Computed values

HSE03 run on hexagonal boron nitride finished: calculated lowest direct band-gap energy E_dir = 4.571 eV [measured: BN (hexagonal (layered), P63/mmc): smallest direct gap 6.42 eV (film, 300 K, photocurrent excitation spectroscopy)]
PBE run on ilmenite-type LiNbO3 (R-3) finished: calculated lowest direct band-gap energy E_dir = 3.955 eV [measured: LiNbO3 (R3c): smallest direct gap 4.0 eV (single crystal, 298 K, direct transition)]
HSE06 run on rhombohedral CePbAl₂O₆ (R32) finished: calculated lowest direct band-gap energy E_dir = 1.212 eV
HSE06 run on rhombohedral Pb₇S₄Se₃ (R-3m), ordered, space group R-3m, 29% unlike pairs finished: calculated lowest direct band-gap energy E_dir = 0.715 eV